First-principles data

GGA-PBE run on PbSiGe₂ in Pmm2, #25, under uniaxial strain of +1.5% in the [100] direction (remark: doubtful) finished: average DOS within approximately ±0.2 eV of the Fermi level = 0.096 states/eV per atom
GFN1-xTB (tight binding) run on NbSSe in P-6m2 finished: average DOS within approximately ±0.2 eV of the Fermi level = 1.391 states/eV per atom
LDA run on B2 TaRu finished: average DOS within approximately ±0.2 eV of the Fermi level = 1.563 states/eV per atom, average Fermi velocity = 3.344 10⁵ m/s
GGA-PBE run on GaTlSb₂ in P4/mmm, #123, fixed TlGaBi₂ cell (remark: doubtful: the k-mesh, or the interpolation on it, may be too coarse) finished: average DOS within approximately ±0.2 eV of the Fermi level = 0.440 states/eV per atom, average Fermi velocity = 6.839 10⁵ m/s
LDA run on CdPbTe₂ in R-3m, #166, (0001) in-plane biaxial strain of -0.75% (remark: doubtful) finished: average DOS within approximately ±0.2 eV of the Fermi level = 0.152 states/eV per atom
GGA-PBEsol run on TiNb₂Hf₂C₅ in I4mm, #107 finished: average DOS within approximately ±0.2 eV of the Fermi level = 0.279 states/eV per atom
GGA-PBE run on IrMoO5 in Amm2, +4.5% biaxial strain in the (001) plane, other dimensions held finished: average DOS within approximately ±0.2 eV of the Fermi level = 0.371 states/eV per atom, ⟨σ∥⟩ (tension positive) = 18.80 GPa
revPBE run on CrCoS₂Br₂, two-dimensional crystal finished: average DOS within approximately ±0.2 eV of the Fermi level = 0.239 states/eV per atom, spin polarization near EF = 30.72 %, largest local magnetic moment (spin contribution) = 3.038 μB
r²SCAN run on Ga2NAs in P3m1 finished: average DOS within approximately ±0.2 eV of the Fermi level = 0.121 states/eV per atom
GGA-PBE run on IrWO₆ in P4/mmm, #123 finished: average DOS within approximately ±0.2 eV of the Fermi level = 0.402 states/eV per atom
GGA-PBE run on CoCsCl₃ in P6₃/mmc, #194 finished: average DOS within approximately ±0.2 eV of the Fermi level = 0.770 states/eV per atom, spin polarization near EF = -99.91 %, largest local magnetic moment (spin contribution) = 2.479 μB [lab value: ordered moment = 3.11 μB (for Co, extrapolated to 0 K, by neutron diffraction, on a single crystal)]
GGA-PBE run on Nb₄HfN₅ in I4/mmm, #139, at 3 GPa finished: average DOS within approximately ±0.2 eV of the Fermi level = 0.373 states/eV per atom